formula, symmetry, system, theory, remark, result, measured
MnO6Sr2Te, I4/m, -, PBEsol, not the ground state; doubtful, largest atomic spin magnetic moment 3.892 μ_B, -
CoNi5O6, P-3m1, +2.4% biaxial strain in the (0001) plane, SCAN, -, largest atomic spin magnetic moment 2.588 μ_B, -
Fe2GeO4, Fd-3m, "collinear AFM, moments changing sign from one (001) plane to the next", PBE+U, -, largest atomic spin magnetic moment 3.595 μ_B, "Fe2GeO4 (Fd-3m): ordered moment 3 μB (for Fe, give or take 0.1, in a non-coplanar order with six propagation vectors, by neutron diffraction, on a single crystal)"
GdAlO3, P3m1, -, LDA, -, largest atomic spin magnetic moment 6.853 μ_B, "GdAlO3 (Pnma): ordered moment 6.1 μB (for Gd, below 0.83 of the Néel temperature, neutron diffraction)"
FeNi5O6, C2/m, "+2% biaxial strain in the (001) plane, other dimensions held", PBE, not the ground state, largest atomic spin magnetic moment 3.620 μ_B; avg. in-plane stress (+ = tension) 7.175 GPa, -
Fe3O6Se, P-1, -, r2SCAN, -, largest atomic spin magnetic moment 3.740 μ_B, -
Co2K14O9, P-3, -, PBE+U, -, largest atomic spin magnetic moment 2.640 μ_B, -
Cs4Mn2O7Rb2, P21/c, -, PBE+U, -, largest atomic spin magnetic moment 3.120 μ_B, -